| Compound | Symmetry | System | Functional | Remark | Result | experiment |
|---|---|---|---|---|---|---|
| ScAlN2 | P4mm | - | r2SCAN | - | average volume per atom 10.0 A^3/atom | - |
| ordered Co2Ga0.5Al0.5Sn | Pmmm, #47 | - | LDA | doubtful: it includes the strain energy of another functional's geometry | heat of formation -0.05 eV/atom | - |
| intermetallic Ni4Zn3Al | I4/mmm, #139 | external pressure of 7.5 GPa | HSE06 | - | average volume per atom 11.3 A^3/atom | - |
| W3Ge5As | C2, #5 | - | HISS | - | average volume per atom 14.9 A^3/atom | - |
| chalcopyrite ZnGeAs2 | I-42d | - | HSE06 | - | computed min. direct gap 1.055 eV | band gap = 1.15 eV (chalcopyrite, 300 K) |
| ordered CsSbS0.5TeSe0.5 | P1, #1 | - | r²SCAN+SOC | - | heat of formation -0.73 eV/atom | - |
| fergusonite LuNbO4 | C2/c, #15 | +2% biaxial strain parallel to (001), zero out-of-plane strain | PBEsol | without LO-TO splitting | highest Γ-point phonon frequency 781 cm^-1 | - |
| yttrium zirconium nitride YZr2N3 | P-3m1, #164 | - | HSE03+SOC | - | computed electronic band gap 0.00 eV | - |
| WAu5 | Cmmm | - | EAM (force field) | doubtful: it relaxed to a cell whose proportions differ from the given one's by over 8%; without LO-TO splitting | highest Γ-point phonon frequency 127 cm^-1 | - |
| Si3C | P63mc | - | r2SCAN | - | bulk resistivity at room temperature 44.7 uOhm cm | - |
| Pb4Se3S | Cm | - | r2SCAN | - | computed electronic band gap 1.32 eV | - |
| barium cadmium oxide BaCdO2 | P3121, #152 | - | PBEsol | - | m_e* 0.41 m0 | - |
| ordered Al0.25Ga0.75Sb0.75P0.25 | R3m, #160 | - | r2SCAN | - | m_e* 0.16 m0 | - |
| Al2CO | I-42d, #122 | - | r2SCAN | - | lattice parameter a 4.409 Å; unit cell dimension c 9.172 Å; ρ 3.054 g/cc; average nearest-neighbor distance 1.922 Å; shortest center-to-vertex distance in the Al coordination polyhedron 1.909 Å; largest Al–ligand distance in the first coordination shell 1.962 Å | Al2CO (wurtzite, P63mc): density = 3.09 g/cm³ (X-ray density) |
| ordered CsZnAs0.75P0.25 | Imm2, #44 | - | PBEsol | - | hole effective mass (harmonic mean over directions) 0.111 m0; Hill shear modulus 23.15 GPa; Young's modulus (Voigt–Reuss–Hill average) 56.73 GPa; max. Γ phonon freq. (computed cell) 304.0 cm^-1; ΔH_mix relative to CsZnP (P63/mmc) and CsZnAs (P63/mmc) 2.738 meV atom⁻¹; ν (Hill average) 0.225 | - |
| wurtzite AlN | - | - | PBEsol | without LO-TO splitting | highest Γ-point phonon frequency 715 cm^-1 | AlN (F-43m): highest zone-centre phonon = 646 cm⁻¹ (film, infrared spectroscopic ellipsometry) |